Q: What does AM05 give for BaMn2P2 (space group I4/mmm)?
A: The c33 is 118 GPa, the c44 is 57.5 GPa and the c66 is 83.5 GPa.

Q: What does PBE give for CeRh3 (space group Pm-3m)?
A: The magnetic moment is 0.00 μB per atom.

Task: estimate the PET-MAD, harmonic, on a structure that the potential relaxed and DFT didn't result for alpha-Sn (space group Fd-3m) (remark: the same as without the splitting, since it has no polar mode).
Answer: highest vibrational frequency at Γ including longitudinal-transverse optical splitting 180 cm⁻¹
In the lab, Sn (Fd-3m) shows a zone-centre LO phonon of 6 THz (α, 90 K, inelastic neutron scattering).

Task: estimate the r2SCAN result for Pb5Ge3O11 (space group P3).
Answer: energy required to separate the solid into free neutral atoms 4.57 eV per atom

Task: estimate the PBE0 result for ErAu2 (space group I4/mmm).
Answer: V/N 20.3 A^3/atom
In experiments on ErAu2 (I4/mmm), the volume is 19.94 Å³/atom (diffraction).

Task: estimate the BLYP result for cotunnite-type SrH2 (space group Pnma).
Answer: formation energy per atom -0.59 eV per atom
As measured, it has a formation enthalpy of -180.1 kJ/mol.

Q: What does revPBE give for K2CuNbS4 (space group Fddd)?
A: The cell length a is 5.631 Å, the lattice parameter b is 13.828 Å and the c-axis lattice parameter is 24.366 Å.
Measurements on it find a = 5.585, b = 13.132, c = 23.126 Å (diffraction, on the paper's own axes).

Q: What does rev-vdW-DF2 give for CrOCl (space group Pmmn) (remark: in its own antiferromagnetic order)?
A: The magnetic moment is 0.00 μB per atom.